Q: What does PET-OMAD-S (machine-learned potential) give for rock-salt LuS?
A: The heat of formation is -1.8 eV atom⁻¹.
Measurements on LuS (Fm-3m) find a formation enthalpy of -416.6 kJ/mol (powder, 298 K, Knudsen effusion mass spectrometry with Gibbs-Duhem integration).